Calculations on wurtzite zinc telluride with HSE06 hybrid DFT yield a theoretical band-gap energy of 2.18 eV. Experiment gives ZnTe (P63mc) a band gap of 2.3 eV (nanostructure, micro-photoluminescence of single nanowires at room temperature).
Calculations on Pd4Cu3In (Im-3m) with r2SCAN meta-GGA yield an intrinsic resistivity at 300 K of 4.5 μΩ·cm.